Computed values

## tetradymite-type Bi2Se2Te
HSE06@PBE results
calculated band gap: 0.95 eV
expt.: Bi2Se2Te (alloy, R-3m): band gap = 0.25 eV (ARPES at 10-80 K)

## CsRbPdHgI6 (I-4m2)
DFT-PBEsol results
calculated band gap: 0.85 eV

## Li2TaNbO6 (R3)
GW (G0W0 from PBE) results
calculated band gap: 5.04 eV

## HfMoO5 (Pmc2_1)
DFT-PBEsol results
calculated band gap: 0.56 eV

## Al2NP (P3m1), (11-20)-oriented surface, t_film = 6.9 Å
DFT-HSE06 results
calculated band gap: 2.40 eV

## reidite (ZrSiO4)
DFT (LDA) results
calculated band gap: 4.22 eV
expt.: ZrSiO4 (I41/amd): band gap = 7.1 eV (estimate from synchrotron-excited luminescence spectra)

## InGaS2 (P-3m1), 2D sheet, number of layers: 2
HSE06@PBE results
calculated band gap: 2.40 eV

## GeSi5 (I-4m2)
HSE06@PBE results
calculated band gap: 1.07 eV